Simulation summary

Compound  Space group  System  Method  Remark  Work function [eV]  experimental value
PtAs2  P-3m1  (11-20) surface, 5.4 Å film  DFT (PBE)  -  4.76  -
AgZn2Sr(110) surface  P4/mmm  4.9 Å slab  r2SCAN meta-GGA  -  3.03  -
TiZrSiGe(100) surface  P21/m  9.7 Å slab  DFT (PBE)  -  3.95  -
Si3GeC2(010) surface  Cc  15.2 Å slab  MS2  -  4.96  -
NiW(110) surface  P4/mmm  9.3 Å slab  DFT (PBEsol)  -  4.47  -
TiW2Ta2C5(110) surface  I4/mmm  8.8 Å slab  DFT (PBEsol)  -  3.91  -
Ni2FeMn(110) surface  P4/mmm  3.7 Å slab  DFT (PBE)  -  4.50  -
Ga2NiS4  -  tin replacing gallium (Sn_Ga) in a sheet, on 1 of 8 sublattice sites  r2SCAN meta-GGA  not the ground state; doubtful  4.25  -
hexagonal close-packed Cd(10-11) surface  -  14.3 Å slab  DFT-LDA  doubtful: the cells may differ in a second way, such as a distortion that only some of them made, so their differences needn't come from the stated change  4.16  Cd (hcp (A3), P63/mmc): work function = 4.04 eV (photoelectric)
Fe2As  P4/nmm  (100) surface, 7.1 Å film  DFT (PBEsol)  -  4.63  -
WP2  Cmc21  (010) surface, 11.1 Å film  DFT (PBE)  -  4.93  -
FeSi-type BeAu(001) surface  -  11.6 Å slab  DFT-LDA  -  5.05  -
NiCoSi4(11-20) surface  R-3m  5.7 Å slab  rev-vdW-DF2  -  4.97  -
MoWS4  -  indium replacing tungsten (In_W) in a sheet, on 1 of 6 sublattice sites  DFT (PBE)  -  5.51  -
SnMnCu2(100) surface  Ama2  8.5 Å slab  DFT (PBE)  not the ground state  4.24  -
In2B(001) surface  Pnnm  3.8 Å slab  DFT (PBE)  -  3.90  -
CoRuSi2(001) surface  P21  13.7 Å slab  r2SCAN meta-GGA  doubtful  4.47  -
L12 TiPt3  Pm-3m  (111) surface, 9.0 Å film  DFT (PBE)  -  5.23  work function = 5.02 eV (single crystal, (111) face, ultraviolet photoelectron spectroscopy)
Mo3Ge2Si4(001) surface  C2/m  18.6 Å slab  DFT (PBE)  -  4.52  -
WTaGe2Si2(010) surface  Amm2  7.0 Å slab  DFT (PBE)  -  4.29  -
SnSi2(110) surface  I41/amd  8.7 Å slab  DFT-LDA  -  4.84  -
NiPtGeSi(010) surface  P21/m  5.3 Å slab  r2SCAN meta-GGA  -  4.79  -
Ni2AsI(11-20) surface  P-6m2  5.6 Å slab  DFT (PBEsol)  -  4.77  -
Ru2PSb  Pmn21  (100) surface, 9.4 Å film  DFT (PBE)  -  4.69  -